{"formula": "MgPb3Se2Te2", "sg": "R3m", "case": "-3% biaxial strain in the (10-10) plane, other dimensions held", "xc": "HSE06", "average nearest-neighbor distance ⟨dNN⟩ [Å]": 2.952, "smallest first-neighbour distance of lead [Å]": 2.983, "longest Pb–neighbour distance in the first coordination sphere [Å]": 3.187}
{"formula": "In2O3", "sg": "Cmc21", "case": "+3% biaxial strain in the (001) plane", "xc": "HSEsol", "electron band mass [m_0]": 0.29, "lab value": "unstrained In2O3 (Ia-3): electron mass 0.3 m_e (density-of-states)"}
{"formula": "Pt3Cu4", "sg": "R3m", "xc": "PET-OMAD-S (machine-learned potential)", "volume [Å3/atom]": 13.2}
{"formula": "Cu2HgPbS3Se", "sg": "Cc", "xc": "r2SCAN", "ΔEf [eV atom⁻¹]": -0.29}
{"formula": "TiSnS2Se2", "sg": "C2/m", "xc": "rVV10", "computed electronic band gap [eV]": 0.00}
{"formula": "Ca4PbBi2O2", "sg": "Pmm2", "xc": "PBEsol", "ΔEf [eV atom⁻¹]": -1.56}
{"formula": "Bi2Si3O9", "sg": "P6_3/m", "case": "under biaxial strain of +1.5% in the (10-10) plane", "xc": "HSE06", "computed electronic band gap [eV]": 5.10}
{"formula": "Sr4ZnCdPb4O2S12", "sg": "P-4", "xc": "PBEsol", "lowest optical phonon frequency at Γ (imaginary shown as negative) [1/cm]": 37.99}
{"formula": "C3H5Br5NNb", "sg": "Pna2_1", "xc": "r²SCAN+D3(BJ)", "ΔEf [eV atom⁻¹]": -0.58}
{"formula": "ScPt5P", "sg": "P4/mmm", "xc": "HSE06", "lowest optical phonon frequency at Γ (imaginary shown as negative) [1/cm]": 75.81}
{"formula": "Pb4SnS3Se2", "sg": "I4/mmm", "case": "-1% strain applied along the [110] axis", "xc": "PBEsol", "volume [Å3/atom]": 26.2}
{"formula": "CdZnTe2", "sg": "P3m1", "xc": "HSE06", "remark": "doubtful: two programs disagree under PBEsol", "c-axis lattice parameter [Å]": 14.80}
{"formula": "lithium orthothiostannate", "sg": "I-42m", "xc": "HSE06", "ΔEf [eV atom⁻¹]": -1.05}
{"formula": "V6MnCo", "sg": "Cmmm", "case": "Cmmm configuration", "xc": "MACE-MPA-0 (machine-learned potential)", "Hill-averaged shear modulus GH [GPa]": 59.48, "polycrystalline Young's modulus (Hill) [GPa]": 162.7, "Γ-point frequency of the computational cell's topmost phonon branch [1/cm]": 267.1, "energy relative to the ordered P4/mmm structure [meV per atom]": 2.579, "ν (Hill average)": 0.368, "vL (polycrystal) [km s⁻¹]": 6.428}
{"formula": "MgZn5S5Se", "sg": "P3m1", "xc": "rSCAN", "electron band mass [m_0]": 0.19}
{"formula": "La3Cu4In4", "sg": "I-43m", "xc": "r2SCAN", "ΔEf [eV atom⁻¹]": -0.38}
{"formula": "CaCoGe", "sg": "P4/nmm", "case": "at 9 gigapascals", "xc": "r2SCAN", "mean density of states in a window of roughly ±0.2 eV centred on EF [states/eV per atom]": 0.540}
{"formula": "niobium(V) oxide", "sg": "Pmma", "case": "under biaxial strain of -1% in the (001) plane", "xc": "r2SCAN", "hole eff. mass (directional harmonic avg.) [m_0]": 1.715, "strain energy [meV per atom]": 3.832, "mean in-plane stress (negative in compression) [GPa]": -4.647}
{"formula": "LiRuNiGa", "sg": "F-43m", "xc": "PBEsol", "mean density of states in a window of roughly ±0.2 eV centred on EF [states/eV per atom]": 0.869, "average band velocity magnitude at EF [10⁵ m/s]": 3.587, "Hill-averaged shear modulus GH [GPa]": 64.49, "polycrystalline Young's modulus (Hill) [GPa]": 170.6, "C11 [GPa]": 210.3, "C12 [GPa]": 134.9}
{"formula": "CoPt6Fe5", "sg": "Cmmm", "xc": "PBEsol", "volume [Å3/atom]": 13.3}
{"formula": "tetragonal perovskite BTO", "case": "-1.2% strain applied along the [110] axis", "xc": "GW (G₀W₀@PBE)", "computed direct band gap [eV]": 3.701, "lab value": "unstrained BaTiO3 (P4mm): smallest direct gap 3.05 eV (298 K, optical absorption)"}
{"formula": "tungsten disilicide", "sg": "Pnma", "case": "under biaxial strain of -0.8% in the (001) plane", "xc": "PET-OMat-S (machine-learned potential)", "volume [Å3/atom]": 14.2, "lab value": "unstrained WSi2 (I4/mmm): volume 13.48 Å³/atom (diffraction)"}
{"formula": "FrRbK2Cl4", "sg": "P2/m", "case": "lattice fixed to that of CsRbK2Cl4", "xc": "DD-RSH-CAM", "strong-absorption onset (α = 10 μm⁻¹) [eV]": 8.950, "reflectance at 589 nm [%]": 3.947, "index of refraction n for 589 nm light": 1.496, "optical constant k at λ = 589 nm": 0.000, "index of refraction n for 193 nm light": 1.603, "optical constant k at λ = 193 nm": 0.000}
{"formula": "ordered Ba0.25Ca0.75O", "sg": "Pm-3m", "case": "lattice fixed to that of SrCa3O4", "xc": "DD-r²SCANH", "computed direct band gap [eV]": 4.504}